First-principles data

MS-B86bl predicts that BaZnSb2 (space group #129) (ε_biax = +0.8% in the (001) plane) has an electronic DOS in a window of about ±0.2 eV centered on the Fermi energy of 0.163 states/eV per atom.
PBEsol predicts that ZrPo (space group #194) (remark: without LO-TO splitting) has a highest-frequency Γ mode without LO–TO splitting of 176 cm^-1.
LDA predicts that ScIr2Cd (space group #225) has an electronic DOS in a window of about ±0.2 eV centered on the Fermi energy of 0.523 states/eV per atom, an average band velocity magnitude at EF of 6.022 10⁵ m/s, a Hill shear modulus of 73.14 GPa, a VRH Young's modulus of 196.6 GPa, a C11 of 257.7 GPa and a C12 of 186.1 GPa.
HSE06 gives PbHfN2 (space group #129) an electron effective mass m* of 0.23 m0.
PBE+U gives CaCrOF4 (space group Fdd2) a cell length a of 9.892 angstrom, a lattice parameter b of 25.22 angstrom and a c-axis length of 6.653 angstrom.
HSE06 gives ScTiNi (space group #62) a formation energy per atom of -0.38 eV/atom.
HSE12 predicts that ScCu4Sn (space group #216) has a computed band-gap energy of 0.00 eV.
HSE12s gives TaCoNiGa (space group #216) (remark: doubtful: a missing or small moment may come from starting with too little spin, or none) an electronic DOS in a window of about ±0.2 eV centered on the Fermi energy of 0.762 states/eV per atom and an average band velocity magnitude at EF of 2.765 10⁵ m/s.
HISS predicts that C12H14Cl2N2O8 (space group #2) (at 3 GPa) has a computed direct gap Eg,dir of 5.203 eV.
EAM (force field) predicts that TiAg8 (space group #139) has a Hill shear modulus of 30.09 GPa, a VRH Young's modulus of 81.61 GPa, a C11 of 147.6 GPa, a C12 of 51.93 GPa, a C13 of 84.35 GPa and a C33 of 114.4 GPa.
HSE06 predicts that rutile GeO2 (space group P42/mnm) has a calculated density of 6.247 g cm⁻³, an average distance from each atom to its closest neighbor of 1.872 angstrom, a cell length a of 4.409 angstrom, a c-axis length of 2.862 angstrom and a shortest interatomic distance involving Ge of 1.872 angstrom. When it is measured, the density is 6.279 g/cm³ (rutile structure, 298 K) and a = 4.395, c = 2.86 Å (X-ray diffraction).
SevenNet-l3i5 (machine-learned potential) predicts that ZrPd2Cu (space group I4/mmm) (-4.5% biaxial strain in the (110) plane) has a ΔE vs. the undeformed cell of 43.02 meV atom⁻¹ and a mean biaxial stress (tension positive) of -8.565 GPa.
r2SCAN gives Na2CdSiSe4 (space group #121) a cell volume per atom of 27.9 Å³ per atom.
LAK gives HfZr5C3N3 (space group #8) (ε_biax = -1.2% in the (001) plane) an electronic DOS in a window of about ±0.4 eV centered on the Fermi energy of 0.264 states/eV per atom.
vdW-DF3-opt2 gives Nb10Mo (space group C2/m) a computed band-gap energy of 0.00 eV.
HSE06 gives Ta4Co5P5 (space group #82) (at 4 GPa) a computed band-gap energy of 1.89 eV.
rVV10 predicts that TaCoSe5 (space group #63) (uniaxial strain ∥ [100]: +1.5%) has a cell volume per atom of 21.8 Å³ per atom.
LDA predicts that Y3Te2Se2 (space group #12) has an electronic DOS in a window of about ±0.2 eV centered on the Fermi energy of 0.289 states/eV per atom.
r2SCAN predicts that KGaBr6 (space group P1) (-2% uniaxial strain along [001]) (remark: doubtful: the k-points may have missed a band edge, or a crossing of bands) has an electron effective mass m* of 2.30 m0.
LDA predicts that HgGaCl4 (space group #2) (uniaxial strain ∥ [100]: +1.2%) has a ΔE vs. the undeformed cell of 0.278 meV atom⁻¹ and an axial stress under uniaxial loading (tensile positive) of 0.288 GPa.
AM05 gives Fe6GaIn (space group #123) a formation energy per atom of 0.01 eV/atom.
r2SCAN predicts that CdMnO3 (space group #140) (remark: not the ground state) has a largest local spin magnetic moment μ_spin of 2.801 Bohr magnetons.
CHGNet 0.3.0+D3(BJ) (machine-learned potential) gives 2H-gallium monosulfide (uniaxial strain ∥ [11-20]: -1.5%) a ΔE vs. the undeformed cell of 0.908 meV atom⁻¹ and an axial stress under uniaxial loading (tensile positive) of -0.813 GPa.
optB88-vdW gives InAlPAs (space group #156) an electron effective mass m* of 0.06 m0.
SCAN gives GeSn11 (space group #157) an electronic DOS in a window of about ±0.4 eV centered on the Fermi energy of 0.089 states/eV per atom.
SCAN predicts that Ge6SSe2Te3 (space group #12) (remark: doubtful: it includes the strain energy of another functional's geometry) has a formation energy per atom of -0.09 eV/atom.
HSE06 predicts that hexagonal dilithium peroxide (space group #194) (uniaxial strain ∥ [1-100]: +0.75%) (remark: doubtful) has a hole effective mass (harmonic mean over directions) of 2.630 m0.
r2SCAN predicts that Hf4C3O (space group #166) (remark: doubtful) has a formation energy per atom of -1.54 eV/atom.
HSE06 predicts that monoclinic calcium dicarbide-II has a cell volume per atom of 16.1 Å³ per atom. In the lab, CaC2 (P-1) shows a volume of 16.32 Å³/atom (diffraction).
GAM predicts that δ-gallium monoselenide (space group #186) (+4.5% shear, axes [1-100] and [11-20]) has a hole effective mass (harmonic mean over directions) of 0.277 m0. In experiments on GaSe (P63mc), the hole mass is 1.33 m_e (film, 2 layers, in the basal plane, room-temperature ARPES).
PBEsol gives 3C-carborundum (space group #216) (ε_biax = -1% in the (111) plane) a cell volume per atom of 10.1 Å³ per atom. In experiments on unstrained SiC (F-43m), the volume is 10.35 Å³/atom (diffraction).
r2SCAN predicts that PdPt2NiGe2 (space group #156) (uniaxial strain ∥ [1-100]: -1.5%) has an electronic DOS in a window of about ±0.2 eV centered on the Fermi energy of 0.349 states/eV per atom, a ΔE vs. the undeformed cell of 1.300 meV atom⁻¹ and an axial stress under uniaxial loading (tensile positive) of -2.071 GPa.